{"formula": "Zr4MoIn3", "sg": "P4/mmm", "case": "Hf_Zr center (13-fold site), 1/16 substitution", "xc": "r²SCAN+SOC", "substitution energy [eV]": 0.01}
{"formula": "BeZn2Te3(11-20)", "sg": "P3m1", "case": "film thickness 8.4 Å", "xc": "SCAN", "electron affinity [eV]": 3.15}
{"formula": "Sr2ScGaO5", "sg": "Cm", "xc": "PBEsol0", "computed widest gap near the Fermi level [eV]": 5.063, "computed gap between filled and empty levels [eV]": 5.063}
{"formula": "Pt2Si3", "sg": "P63/mmc", "xc": "r²SCAN+SOC", "density of states within about 0.4 eV of the Fermi level [states/eV per atom]": 0.247}
{"formula": "Y5Cu4Ga(1 1 0)", "sg": "P4/mmm", "case": "film thickness 4.9 Å", "xc": "r²SCAN+D3(BJ)", "remark": "doubtful: it includes the strain energy of another functional's geometry", "surface energy [J/m²]": 1.35}
{"formula": "ScGeTaO6", "sg": "P42nm", "xc": "PBEsol", "formation energy [eV per atom]": -2.71}
{"formula": "Cs2TeI4", "sg": "I4/mmm", "case": "Bi_Te center, 1/4 substitution", "xc": "DD-r²SCANH", "computed widest gap near the Fermi level [eV]": 3.076, "computed gap between filled and empty levels [eV]": 3.076, "net spin moment of the cell [μB]": 1, "largest spin moment on one atom [μB]": 0.434}
{"formula": "Ni2In3", "sg": "P-3m1", "case": "Ta_Ni center, 1/12 substitution", "xc": "PBEsol", "density of states within about 0.4 eV of the Fermi level [states/eV per atom]": 0.421}
{"formula": "TiTa2Nb5C4", "sg": "P3m1", "case": "Sc_Ti center, 1/4 substitution", "xc": "PBEsol", "density of states within about 0.4 eV of the Fermi level [states/eV per atom]": 0.576}
{"formula": "B2 NiMn", "sg": "Pm-3m", "case": "Fe substituting for Mn, 1 in 16", "xc": "r2SCAN", "lattice constant a [Å]": 2.916, "mean distance from the doped site to its 8 nearest neighbours [Å]": 2.490, "change in volume per atom [%]": -0.321}
{"formula": "Ce2Pd2Cd", "case": "(100) surface slab, ≈12 Å thick, Ce → La substitution at the outermost Ce sites", "xc": "PBEsol", "mean distance to the nearest neighbour [Å]": 2.860, "height between the outermost atoms [Å]": 10.22, "distance from a replaced site to the nearest atom of the rest of the film [Å]": 2.924}
{"formula": "NbNiGe", "sg": "I4/mmm", "xc": "PBEsol", "density of states within about 0.2 eV of the Fermi level [states/eV per atom]": 0.694, "shear modulus (Hill average) [GPa]": 98.78, "Young's modulus (Hill average) [GPa]": 255.1, "elastic constant C11 [GPa]": 295.0, "elastic constant C12 [GPa]": 162.9, "elastic constant C13 [GPa]": 138.5}
{"formula": "ordered RbCl0.8I0.2", "sg": "C2/m", "xc": "HSE06", "computed band gap [eV]": 5.00}
{"formula": "Ca3Zn2As4", "sg": "C2/m", "xc": "HSE06", "density of states within about 0.2 eV of the Fermi level [states/eV per atom]": 0.058}
{"formula": "Ca2Zn2P3", "sg": "P-1", "case": "O substituting for P (next to 3 Ca and 4 Zn), 1 in 12", "xc": "r2SCAN", "remark": "doubtful: the moment doesn't fit the electron count, so bands are partly filled on this k-mesh", "net spin moment of the cell [μB]": 0.556, "largest spin moment on one atom [μB]": 0.046}
{"formula": "lithium aluminum diselenide(0 1 0)", "sg": "Pna21", "case": "film thickness 4.1 Å", "xc": "r2SCAN", "computed band gap [eV]": 3.38, "experiment": "bulk LiAlSe2 (Pna21): band gap 3.6 eV (powder, optical band gap)"}
{"formula": "NbAu2", "sg": "P6/mmm", "case": "In substituting for Au, 1 in 18", "xc": "PET-OMAD-S (machine-learned potential)", "substitution energy [eV]": 0.35}
{"formula": "Fr4TlBr5", "sg": "I4", "xc": "PBEsol", "volume [Å³ per atom]": 46.5}
{"formula": "ordered AlP0.25As0.375Sb0.375", "sg": "Cm", "case": "Bi_Sb center (site 3 of 3), 1/6 substitution", "xc": "r2SCAN", "lattice constant a [Å]": 26.95, "lattice constant b [Å]": 4.117, "lattice constant c [Å]": 7.138, "mean distance from the doped site to its 4 nearest neighbours [Å]": 2.666, "change in volume per atom [%]": 0.506}
{"formula": "La2Rh3Ge", "sg": "R-3m", "case": "neutral Rh vacancy, 24-atom cell", "xc": "PBEsol", "density of states within about 0.4 eV of the Fermi level [states/eV per atom]": 0.588}
{"formula": "Ca2LaYIr2Zn2", "sg": "C2", "xc": "PBEsol", "volume [Å³ per atom]": 22.9}
{"formula": "CuBS2", "sg": "I-42d", "case": "Sb_B center, 1/8 substitution", "xc": "HSE06", "remark": "doubtful: it includes the strain energy of another functional's geometry", "substitution energy [eV]": 3.48}
{"formula": "Cu3FeS4", "sg": "I-42m", "case": "Ga_Fe center, 1/4 substitution", "xc": "PBEsol+DMFT", "largest lasting moment of a d shell in the paramagnet [μB]": 2.448, "largest instantaneous moment of a d shell [μB]": 2.829}
{"formula": "Ba2MgPd4In3", "sg": "C222", "case": "Sr_Ba center, 1/6 substitution", "xc": "r2SCAN", "lattice constant a [Å]": 6.720, "lattice constant b [Å]": 6.754, "lattice constant c [Å]": 10.72, "mean distance from the doped site to its 18 nearest neighbours [Å]": 3.631, "change in volume per atom [%]": -0.896}